Ag in Fm-3m, -0.8% uniaxial strain along [111] by AM05 → V/N 17 Å^3/atom [lab value: unstrained Ag (Fm-3m): volume 16.87 Å³/atom (diffraction)]
trigonal Sc₂InGaO₆ in P3̄m1, No. 164, -3% uniaxial strain parallel to [0001] by MACE-MPA-0 (machine-learned potential) → V/N 12 Å^3/atom
tetragonal ordered Mg₀.₅Hg₀.₅Se in I4̄2d, No. 122 by r²SCAN+rVV10 → V/N 27 Å^3/atom
CaAlGa2 in Cmcm by r²SCAN → V/N 20 Å^3/atom
tetragonal ordered Na₁.₅Li₀.₅Te in P4̄m2, No. 115 by GGA-PBEsol → V/N 30 Å^3/atom
monoclinic Rb₄HClBr₂ in P2/m, No. 10, -2% uniaxial strain parallel to [001] by r²SCAN → V/N 37 Å^3/atom
tetragonal Ag₂ZnPbS₄ in I4̄2m, No. 121, under 3 GPa by HSE → V/N 23 Å^3/atom
monoclinic ordered K₀.₄Li₀.₆I in C2/m, No. 12 by r²SCAN+D3(BJ) → V/N 34 Å^3/atom
monoclinic GeIBr₂ in C2/m, No. 12, under 2 GPa by optB88-vdW → V/N 33 Å^3/atom
Ba2PtH4 in I4/mmm by LAK → V/N 18 Å^3/atom
trigonal LaIrCoO₆ in P312, No. 149 by GGA-PBEsol → V/N 13 Å^3/atom
tetragonal MgAg₂SiSe₄ in I4̄2m, No. 121, +3% uniaxial strain parallel to [001] by r²SCAN → V/N 25 Å^3/atom
AlAsO4 in I41/amd by r²SCAN+D3(BJ) → V/N 10 Å^3/atom [lab value: AlAsO4 (P3121): volume 13.63 Å³/atom (293 K, diffraction)]
trigonal Ge₅Sn in P3m1, No. 156 by GGA-PBEsol → V/N 25 Å^3/atom
orthorhombic Ta₃Ir₅ in Amm2, No. 38 by LDA → V/N 15 Å^3/atom
Cu2InGaSe4 in I-4 by r²SCAN+D4 → V/N 24 Å^3/atom